Computed values

PBE+D3 run on wurtzite HgTe [#186], started as wurtzite finished: volume = 35.4 Å³/atom [experimental value: HgTe (F-43m): volume = 33.70 Å³/atom (diffraction)]
GGA-PBEsol run on HfV₄C₂N₃ [#160], at 8 GPa finished: volume = 9.0 Å³/atom
GGA-PBEsol run on In₂AlAs₃ [#156] finished: elastic constant C33 = 113.8 GPa, elastic constant C44 = 26.29 GPa, Poisson's ratio (Hill average) = 0.286, Vickers hardness (empirical estimate) = 4.515 GPa, longitudinal speed of sound in a polycrystal = 4.448 km/s, transverse speed of sound in a polycrystal = 2.433 km/s
HSE06@PBE run on HfWO5 [I4mm], at 2.5 GPa finished: calculated band gap = 3.31 eV
PBE0 run on GaAl₂Sb₃ [#119] finished: calculated band gap = 2.05 eV
rev-vdW-DF2 run on Mo2SSeTe2 [P3m1] finished: density = 7.019 g/cm³, mean distance to the nearest neighbour = 2.599 Å, lattice constant a = 3.378 Å, lattice constant c = 13.36 Å, mean distance from the Mo site to its 6 nearest neighbours = 2.608 Å
SevenNet-0 (machine-learned potential) run on Ti₄CrFe₂Co [#160] finished: shear modulus (Hill average) = 37.39 GPa, Young's modulus (Hill average) = 105.6 GPa, elastic constant C11 = 257.8 GPa, elastic constant C12 = 179.0 GPa, elastic constant C13 = 180.9 GPa, elastic constant C33 = 222.6 GPa
r²SCAN run on Cs₂AuInI₆ [#123] finished: density of states within about 0.2 eV of the Fermi level = 0.108 states/eV per atom
GFN1-xTB (tight binding) run on ordered W₀.₇₅Mo₀.₂₅S₀.₅Se₁.₅ [#6], +4.5% uniaxial strain along [010] finished: hole mass (harmonic mean over directions) = 0.673 m_e, energy relative to the unstrained cell = 17.26 meV/atom, uniaxial stress, positive in tension = 6.303 GPa
GGA-PBEsol run on Ru2IrNiSi8 [P2/m], +1% biaxial strain in the (001) plane finished: calculated band gap = 0.00 eV
MACE-MPA-0 (machine-learned potential) run on ordered WGe₀.₅Si₁.₅ [#109], +2% uniaxial strain along [001] finished: energy relative to the unstrained cell = 8.333 meV/atom, uniaxial stress, positive in tension = 9.361 GPa
GGA-PBEsol run on PdNiGe₂ [#11] finished: lattice constant a = 5.522 Å, lattice constant b = 3.509 Å, lattice constant c = 5.992 Å, density = 8.877 g/cm³, mean distance to the nearest neighbour = 2.387 Å, β of the conventional cell = 90.29 °
rev-vdW-DF2 run on PbSiC₂ [#25] finished: lattice constant a = 2.686 Å, lattice constant b = 3.145 Å, lattice constant c = 7.474 Å, density = 6.821 g/cm³, mean distance to the nearest neighbour = 1.902 Å
CHGNet 0.3.0 (machine-learned potential) run on In₂MnFeO₆ [#187] finished: shear modulus (Hill average) = 49.35 GPa, Young's modulus (Hill average) = 132.2 GPa, elastic constant C11 = 201.2 GPa, elastic constant C12 = 122.9 GPa, elastic constant C13 = 99.49 GPa, elastic constant C33 = 196.3 GPa
GGA-PBEsol run on HgBa2CoO4 [P4/mmm] finished: density = 7.107 g/cm³, mean distance to the nearest neighbour = 2.148 Å, lattice constant a = 3.756 Å, lattice constant c = 9.907 Å, mean distance from the Co site to its 4 nearest neighbours = 1.878 Å
GGA-PBE run on LiVC₂O₆ [#155] finished: density of states within about 0.2 eV of the Fermi level = 0.468 states/eV per atom, spin polarisation near the Fermi level = 100 %, largest spin moment on one atom = 1.847 μB
r²SCAN run on CdScInO₄ [#160], +3% uniaxial strain along [0001], other dimensions held finished: electron effective mass = 0.26 m_e
GGA-PBEsol run on tetragonal rutile SnO₂, +1% biaxial strain in the (001) plane finished: energy relative to the unstrained cell = 2.010 meV/atom, mean in-plane stress, positive in tension = 2.844 GPa
GGA-PBE run on Ga₂AlP₃ [#156], on the lattice of Ga2AlAs3 finished: electron effective mass = 0.09 m_e
PET-OMat-S (machine-learned potential) run on RhAl₃Cu₂ [#99], at 1.5 GPa finished: volume = 14.1 Å³/atom
r²SCAN run on YAl₂ [#227], at 1 GPa (remark: without LO-TO splitting) finished: highest zone-center phonon = 400 cm-1
PBE+D3(BJ) run on TiCl₂ [#164], at 1.5 GPa finished: density of states within about 0.2 eV of the Fermi level = 0.642 states/eV per atom
MACE-MPA-0 (machine-learned potential) run on O3-KCrS₂ finished: volume = 20.5 Å³/atom [experimental value: volume = 19.99 Å³/atom (diffraction)]
GGA-PBEsol run on Y₂CoAgBi₂ [#160], +2% biaxial strain in the (0001) plane, other dimensions held finished: energy relative to the unstrained cell = 10.17 meV/atom, mean in-plane stress, positive in tension = 3.372 GPa
GGA-PBEsol run on Ag₃SnP₇ [#11], +1% biaxial strain in the (001) plane finished: electron effective mass = 0.33 m_e
r²SCAN run on GdFe₄Al₈ [#139], -2.4% biaxial strain in the (001) plane finished: density of states within about 0.4 eV of the Fermi level = 0.471 states/eV per atom, spin polarisation near the Fermi level = -37.96 %, largest spin moment on one atom = 6.960 μB
vdW-DF-cx run on InGaTe2 [P3m1] (remark: doubtful: it includes the strain energy of another functional's geometry) finished: formation energy = -0.30 eV/atom
PET-MAD-S 1.6 (machine-learned potential) run on MgSiN₂ [#156], on the lattice of MgGeN2 (remark: without LO-TO splitting) finished: highest zone-center phonon = 1003 cm-1 [experimental value: unstrained MgSiN2 (wurtzite-derived orthorhombic, Pna21): highest zone-centre phonon = 1026 cm⁻¹ (powder, Raman)]
GGA-PBE run on TiSiC₂ [#156] finished: hole mass (harmonic mean over directions) = 1.588 m_e
GGA-PBEsol run on AgZnH2 [P4/mmm] finished: volume = 10.9 Å³/atom
revPBE run on Hf₃Ta₃C₄ [#156] finished: calculated band gap = 0.00 eV
GGA-PBEsol run on MnCu₇As₄ [#38] finished: density of states within about 0.4 eV of the Fermi level = 0.399 states/eV per atom, spin polarisation near the Fermi level = -5.24 %, largest spin moment on one atom = 2.969 μB